Computed values

crystal	space group	case	functional	remark	result	experimental value
monoclinic C4H12AgN2O6	C2/c	-	HSE06+D3(BJ)	-	formation energy -0.6 eV/atom	-
monoclinic Sn3Ni3Au	Cm	-	HISS	-	calculated bandgap 0.0 eV	-
Fe5Co4Pt	P4/mmm	+1.2% uniaxial strain along [001]	PET-OMat-S (machine-learned potential)	-	average volume per atom 12 Å3/atom	-
rhombohedral GaCuSi2O6	R3	(0001) in-plane biaxial strain of -2%	TASK	-	average electron effective mass 0.43 mₑ	-
tetragonal Pd8Ru	I4/mmm	-	DFT (PBEsol)	-	compression modulus 208 GPa	-
monoclinic Ag6Au2Ti	C2/m	-	hybrid DFT (HSE06)	-	average volume per atom 17 Å3/atom	-
Co4Ga	I4/m	-	DFT (PBEsol)	without LO-TO splitting	maximum zone-center phonon frequency (no LO-TO splitting) 270 1/cm	-
triclinic MnC18N5H16O4	P-1	under uniaxial strain of +1.5% in the [001] direction	GW (G0W0@r2SCAN)	-	calculated bandgap 3.4 eV	-
tetragonal Rh8Ge	I4/mmm	(110) in-plane biaxial strain of -3%	hybrid DFT (HSE06)	-	calculated bandgap 0.0 eV	-
cubic AlAg2NaH6	Fm-3m	-	DFT (r2SCAN)	-	average electron effective mass 0.51 mₑ	-
rhombohedral Al2Hf2C	R-3m	-	DFT (PBEsol)	-	calculated bandgap 0.0 eV	-
Ba2Ag4CuGe3	P-4m2	+1.5% biaxial strain in the (001) plane	PET-OMAD-S (machine-learned potential)	-	average volume per atom 22 Å3/atom	-
tetragonal SnCa6SiO2	P4/mmm	(110) in-plane biaxial strain of +2.4%	DFT (PBEsol)	-	average volume per atom 22 Å3/atom	-
tetragonal Ni5Co4Mo3	P4/mmm	under uniaxial strain of -0.75% in the [110] direction	EAM (force field)	-	average volume per atom 12 Å3/atom	-
tetragonal MoCrNb2	P4/mmm	-	rMS-RPBEl	-	calculated bandgap 0.0 eV	-
monoclinic H4CoO2F2	C2/m	-	BEEF-vdW	-	average volume per atom 9 Å3/atom	-
monoclinic CoMn2S2O4	Cm	under uniaxial strain of +0.8% in the [010] direction	rev-vdW-DF2	-	DOS within ~0.2 eV of E_F 0.392 states/eV per atom; largest local spin magnetic moment μ_spin 2.771 μB	-
rhombohedral CoRu7	R-3m	-	BEEF-vdW	doubtful	formation energy 0.4 eV/atom	-
trigonal Ca3In3Si2TaO14	P321	-	Hartree-Fock	-	calculated E_g (direct) 13.35 eV	-
rhombohedral WY6O12	R-3	12 GPa	DFT (r2SCAN)	-	a 9.558 Å; lattice constant c 9.120 Å; density 6.278 g/cm³; average nearest-neighbor distance 2.062 Å; shortest bond length from W to its first coordination sphere 1.922 Å; longest center-to-vertex distance in the W coordination polyhedron 1.922 Å	WY6O12 (Fm-3m) at ambient pressure: density 6000 kg/m³, or 6 g/cm³; WY6O12 (R-3) at ambient pressure: a = 9.751, c = 9.332 Å (diffraction)
hexagonal Co3ReHf2	P63/mmc	-	hybrid DFT (HSE06)	doubtful: it includes the strain energy of another functional's geometry	formation energy 0.0 eV/atom	-
hexagonal Cu3Ca3As2Sb	P-62m	-	HSEsol	-	calculated E_g (direct) 0.257 eV	-
Fe3Ir	P4/mmm	-	PBEsol+SOC	-	DOS within ~0.2 eV of E_F 0.779 states/eV per atom; largest local spin magnetic moment μ_spin 2.665 μB; magnitude of the largest atomic orbital magnetic moment 0.101 μB	-
orthorhombic Pb2InAl2PtSr3	Amm2	-	PET-OMAD-S (machine-learned potential)	without LO-TO splitting	maximum zone-center phonon frequency (no LO-TO splitting) 284 1/cm	-
monoclinic Ni2Pd2CoMn	P2/m	-	DFT (PBEsol)	-	shortest bond length from Ni to its first coordination sphere 2.499 Å; longest center-to-vertex distance in the Ni coordination polyhedron 2.902 Å	-
rhombohedral AlLuH6	R-3m	6 GPa	hybrid DFT (HSE06)	-	calculated E_g (direct) 3.836 eV; harmonic mean of the directional hole effective masses 0.427 mₑ	-
rhombohedral AlGaIn5P7	R3m	-	DFT (PBEsol)	-	average electron effective mass 0.09 mₑ	-
cubic UCs2I6	Fm-3m	-	PBEsol+SOC	doubtful	calculated bandgap 0.0 eV	-
tetragonal SnMg2SiN4	I-42m	1.5 GPa	HSE06+BSE	-	n_BSE(589 nm) 2.308	-
CoPtPd2Si5	P3m1	-	HSEsol+SOC	-	average volume per atom 15 Å3/atom	-
cubic Sc3Te4	I-43d	-	vdW-DF2	-	DOS within ~0.4 eV of E_F 0.909 states/eV per atom	-
rhombohedral B3N2As	R32	(0001) in-plane biaxial strain of -0.75%	r2SCAN+rVV10	-	strain component in the direction normal to (0001) 0.372 %	-